When F2Zn in Fm-3m is calculated with revPBE, the E_form is -2.0 eV atom⁻¹. Experimentally, F2Zn (P42/mnm) has a formation enthalpy of -736.4 kJ/mol (298 K). We ran PBE on BaNiS2 in P4/nmm (+1% uniaxial strain along [001]) and found that its a-axis lattice constant is 4.417 angstrom, its lattice constant c is 9.074 angstrom, its density ρ is 4.880 g/cm^3, its avg. NN distance rNN is 2.533 angstrom, its shortest Ni–neighbor distance in the first coordination shell is 2.325 angstrom and its maximum distance from Ni to its first-shell neighbors is 2.339 angstrom. In the lab, unstrained BaNiS2 (tetragonal layered, edge-sharing NiS5 pyramids, P4/nmm) shows a = 4.44, c = 8.897 Å (single crystal, single-crystal x-ray diffraction). In the lab, unstrained BaNiS2 (tetragonal, P4/nmm) shows a density of 4.93 g/cm³ (single crystal, from cell volume, X-ray). We ran LDA on NiAs-type CrSb and found that its N(E) within ~0.2 eV of EF is 0.546 states/eV per atom, its average Fermi velocity is 4.684 10⁵ m/s, its spin polarisation in the vicinity of the Fermi level is 36.72 % and its max. atomic spin moment ms is 3.199 μ_B. As measured, it has an ordered moment of 2.7 μB (B8_1 (NiAs type), for Cr, given as 2S, below Neel point, neutron diffraction). When Bi3SbSeTe5 in Cm is calculated with r²SCAN, the a-axis lattice constant is 21.35 angstrom, the b-axis length is 4.348 angstrom, the lattice constant c is 7.538 angstrom, the density ρ is 7.007 g/cm^3, the avg. NN distance rNN is 3.019 angstrom and the conventional unit cell angle β is 96.77 degrees. We ran PBE on C6Si5Sn in P3m1 (-2% uniaxial strain along [0001]) and found that its ⟨ε⊥⟩ is 0.234 %. We ran r²SCAN on BaTe3 in P-42_1m (remark: doubtful) and found that its static k value is 21. When In4SnSiO10 in Amm2 is calculated with PBEsol, the V/N is 13 Å3/atom. When ordered CoNiSi0.5Ge0.5 in P3m1 is calculated with SCAN, the N(E) within ~0.2 eV of EF is 0.480 states/eV per atom, the spin polarisation in the vicinity of the Fermi level is -7.67 % and the max. atomic spin moment ms is 1.155 μ_B. When a nanosheet of GaS (+1.5% uniaxial strain in its plane, at right angles to a shortest lattice vector) is calculated with HSE06@PBE, the EA is 3.5 eV. When AgS3V in R3c is calculated with LDA, the theoretical energy gap is 0.0 eV. We ran PBEsol on β-Ag2Te (-4.5% biaxial strain in the (010) plane, other dimensions held) and found that its avg. NN distance rNN is 2.707 angstrom, its shortest Ag–neighbor distance in the first coordination shell is 2.706 angstrom and its maximum distance from Ag to its first-shell neighbors is 3.033 angstrom. When Hf2Nb in P-3m1 (at 1 GPa) is calculated with PBE, the a-axis lattice constant is 3.210 angstrom, the lattice constant c is 14.25 angstrom, the density ρ is 11.75 g/cm^3 and the avg. NN distance rNN is 2.937 angstrom.